{"formula": "BaRh3Si2", "sg": "Imma", "xc": "r²SCAN", "formation energy [eV per atom]": -0.88}
{"formula": "Co2S3", "sg": "No. 167", "xc": "r²SCAN", "Co–S nearest-neighbor distance [Å]": 2.23}
{"formula": "InPS4", "sg": "No. 82", "xc": "r2SCAN shifted to the HSE06 gap", "long-wavelength refractive index": 2.30, "clamped-ion dielectric permittivity ε(∞)": 5.30, "index of refraction n for 589 nm light": 2.42, "long-wavelength Δn": 0.057, "birefringence Δn at 589 nm": 0.049, "constringence": 15, "experimental value": "refractive index 2.4518 (at 577 nm, along c)"}
{"formula": "C8H10Cd2N4O10S", "sg": "No. 2", "xc": "r2SCAN+rVV10", "per-atom electron population of the occupied Cd(4d) states": 10, "occupied Cd 4d band center relative to the valence band maximum [eV]": -5.99, "per-atom electron population of the occupied C(2p) states": 2.4, "occupied C 2p band center relative to the valence band maximum [eV]": -5.10, "per-atom electron population of the occupied O(2p) states": 4.9, "occupied O 2p band center relative to the valence band maximum [eV]": -3.26}
{"formula": "C23H27BrO4", "sg": "No. 1", "xc": "r2SCAN+rVV10", "formation energy [eV per atom]": -0.18}
{"formula": "Cr2Ta2O11", "sg": "No. 166", "xc": "r2SCAN+rVV10", "C11 [GPa]": 194, "C12 [GPa]": 66.6, "C13 [GPa]": 27.4, "C33 [GPa]": 24.7, "C44 [GPa]": 43.7, "C14 [GPa]": 16.5}
{"formula": "NiIr", "sg": "No. 8", "xc": "r²SCAN", "magnetic moment per atom [μ_B/atom]": 0.58}
{"formula": "NbF5", "sg": "No. 62", "xc": "r2SCAN+rVV10", "volume per atom [A^3/atom]": 15.4, "experimental value": "NbF5 (C2/m): volume 14.72 Å³/atom (diffraction)"}
{"formula": "SrCuAs2O7", "sg": "P21/c", "xc": "r2SCAN+U", "energy above hull (E_hull) [meV atom⁻¹]": 0.0, "density ρ [g/cc]": 4.60}
{"formula": "LaCoAl", "sg": "No. 62", "xc": "r²SCAN", "mean net atomic charge of La from Bader analysis [e]": 1.11, "mean net atomic charge of Co from Bader analysis [e]": -1.72, "mean net atomic charge of Al from Bader analysis [e]": 0.61}
{"formula": "PdCu3Zn4", "sg": "No. 139", "xc": "r²SCAN", "real dielectric function ε_1(633 nm)": -16, "absorptive part ε_2 of the complex permittivity for 633 nm light": 3.4}
{"formula": "RhIBr2", "sg": "No. 12", "xc": "r2SCAN+rVV10", "Rh–Br nearest-neighbor distance [Å]": 2.49, "Rh–I nearest-neighbor distance [Å]": 2.63}
{"formula": "NiIr2S4", "sg": "Fd-3m", "xc": "r²SCAN", "relative change in magnetic moment per unit volumetric strain, (dM/M)/(dV/V)": 6.88, "bulk modulus [GPa]": 96.4}
{"formula": "LaAu9In2", "sg": "No. 166", "xc": "r²SCAN", "ħω_p (intraband, unscreened) [eV]": 4.11, "unscreened plasma energy (minimum over polarisation directions) [eV]": 4.01, "plasmonic FOM (−Re ε/Im ε) at 633 nm": 0.63, "absorptance averaged over the solar spectrum in the opaque limit [%]": 32, "daylight transmission at 10 nm thickness [%]": 30, "width of the hyperbolic frequency range [eV]": 0.00}
{"formula": "Sc6P2N", "sg": "No. 14", "xc": "r²SCAN", "per-atom electron population of the occupied Sc(3d) states": 1.8, "Sc 3d-band center vs. E_F (occupied states) [eV]": -1.82, "per-atom electron population of the occupied P(3p) states": 4.1, "P 3p-band center vs. E_F (occupied states) [eV]": -3.76, "per-atom electron population of the occupied N(2p) states": 4.2, "N 2p-band center vs. E_F (occupied states) [eV]": -4.20}
{"formula": "LiTa2Te4", "sg": "No. 12", "xc": "r2SCAN+rVV10", "Ta–Te nearest-neighbor distance [Å]": 2.77, "Li–Te nearest-neighbor distance [Å]": 2.80}